Computed values

Measurements on CuWO4 (P-1) find a volume of 11.10 Å³/atom (diffraction). Within rVV10, triclinic CuWO4 (P-1) is found to have a mean atomic volume of 11.6 Å^3/atom.
As measured, I6TeTl2 (P21/c) has an optical gap of 1.47 eV (optical). I$_6$TeTl$_2$ (P2$_1$/c) (at the r2SCAN+rVV10 geometry) was studied in HSE06 with spin-orbit coupling, where its computed E$_g$ (direct) equals 1.87 eV.
As measured, GaBr3 (P21/c) has a volume of 32.76 Å³/atom (diffraction). Within B3LYP, GaBr3 (P21/c) (remark: it relaxed far from the starting structure) is found to have a mean atomic volume of 132.6 Å^3/atom.
In experiments on SrIn2O4 (Pnma), the volume is 13.10 Å³/atom (diffraction). calcium ferrite-type strontium indium oxide was studied in r2SCAN0, where its mean atomic volume equals 13.0 Å^3/atom.
As measured, Hf (P63/mmc) has a shear modulus of 55.8 GPa (polycrystal average from elastic constants), a Young's modulus of 138 GPa (hcp), a Poisson's ratio of 0.29 (298 K), a C11 of 181.1 GPa (α, hcp, single crystal, 298 K, adiabatic), a C12 of 77.2 GPa (single crystal, 300 K) and a C13 of 66.1 GPa (single crystal, 298 K). Within PBE, alpha-hafnium metal is found to have a polycrystalline shear modulus G of 55.9 GPa, a tensile modulus (isotropic) of 143 GPa, an isotropic transverse contraction ratio of 0.278, an elastic stiffness constant C$_{11}$ of 181 GPa, an elastic stiffness constant C$_{12}$ of 69.4 GPa and an elastic stiffness constant C$_{13}$ of 67.6 GPa.
Within HSE06+D3, calcium gadolinium oxoborate (Cm) is found to have a site-resolved spin magnetic moment of Gd of 6.84 μB.
In the lab, Cs2Ge3MgSe8 (P212121) shows a volume of 30.95 Å³/atom (293 K, diffraction). Within SCAN, Cs$_2$Ge$_3$MgSe$_8$ (P2$_1$2$_1$2$_1$) is found to have a mean atomic volume of 32.2 Å^3/atom.
Within LAK, Na2ZnGe2S6 (Cc) is found to have a ΔE$_f$ of -0.88 eV/atom.
When RbI (Fm-3m) is measured, the C44 is 2.9 GPa (rock-salt, single crystal, 300 K). rock-salt rubidium iodide (Fm$\bar{3}$m) was studied in HSE06+D3, where its elastic stiffness constant C$_{33}$ equals 35.8 GPa, its elastic stiffness constant C$_{44}$ equals 2.3 GPa and its elastic stiffness constant C$_{66}$ equals 2.3 GPa.
Experiment gives CdTeO3 (phase not stated) a band gap of 3.9 eV (direct). Within RPBE, beta-cadmium tellurite (remark: it relaxed far from the starting structure) is found to have a computed band-gap energy of 2.67 eV.
Measurements on AlP (F-43m) find a bulk modulus of 95 GPa. Within r2SCAN, Reuss's bound at 300 K, cubic aluminum monophosphide is found to have a bulk elastic modulus of 89 GPa.
AsISe (P2$_1$/c) was studied in PBE, where its computed band-gap energy equals 1.19 eV.
Measurements on ThOSe (P4/nmm) find a volume of 19.10 Å³/atom (diffraction). thorium oxide selenide (P4/nmm) was studied in r²SCAN, where its mean atomic volume equals 19.2 Å^3/atom.
In experiments on Ba2InTe5Y (Cmc21), the band gap is 1.36 eV (powder, diffuse reflectance). Within G0W0@HSE06, Ba$_2$InTe$_5$Y (Cmc2$_1$) (at the r2SCAN+rVV10 geometry) is found to have a computed band-gap energy of 1.90 eV.
Experimentally, Ga4SnSe7 (Pc) has a band gap of 2.55 eV (monoclinic, single crystal). Ga4SnSe7 (Pc) was studied in r2SCAN0, where its computed band-gap energy equals 3.49 eV.
marcasite-type chromium diantimonide was studied in HSE06+D3 (remark: D3 may have made this false), where its ΔE$_f$ equals -0.26 eV/atom.
As measured, CuZn (Pm-3m) has a = 2.956 Å (CsCl type (B2)). Within rVV10, B2 CuZn is found to have an a-axis lattice constant of 2.978 angstrom.
Within HSE06, corundum-type divanadium trioxide (R$\bar{3}$c) (remark: in its own antiferromagnetic order) is found to have a magnetic moment per atom of 0.00 μ_B/atom.
Experiment gives PtS2 (P-3m1) a formation enthalpy of -26.64 kcal/mol (298 K). Within r2SCAN+D3, 1T-platinum disulphide is found to have a ΔE$_f$ of -0.45 eV/atom.
When SeO2 (P42/mbc) is measured, the formation enthalpy is -225.4 kJ/mol, or -0.7787 eV/atom (298 K). downeyite (selenious anhydride) was studied in r²SCAN, where its ΔE$_f$ equals -0.71 eV/atom.
When CeB6 (Pm-3m) is measured, the bulk modulus is 168 GPa (simple cubic hexaboride, 300 K, ultrasound). Within PBEsol, Reuss's bound at 300 K, on the crystal relaxed again in that, CeB6 (Pm-3m) is found to have a bulk elastic modulus of 169 GPa.
Measurements on Sc5Si3 (P63/mcm) find a = 7.861, c = 5.812 Å (cell quoted from ICSD entry 23932). Within BLYP, Sc$_5$Si$_3$ (P6$_3$/mcm) is found to have an a-axis lattice constant of 7.955 angstrom and a c-axis lattice parameter of 5.939 angstrom.
In the lab, Si (Fd-3m) shows a zone-centre LO phonon of 520 cm⁻¹ (single crystal, wafer substrate, Raman). diamond cubic elemental silicon was studied in BEEF-vdW (remark: the same as without the splitting, since it has no polar mode), where its highest zone-center phonon frequency with LO-TO splitting equals 510 cm-1.
Ca2InNbO6 (P21/c) (on the r2SCAN+D4 structure) was studied in r²SCAN (remark: of the electrons alone, at long wavelengths), where its RI equals 2.09 and its linear birefringence equals 0.0275.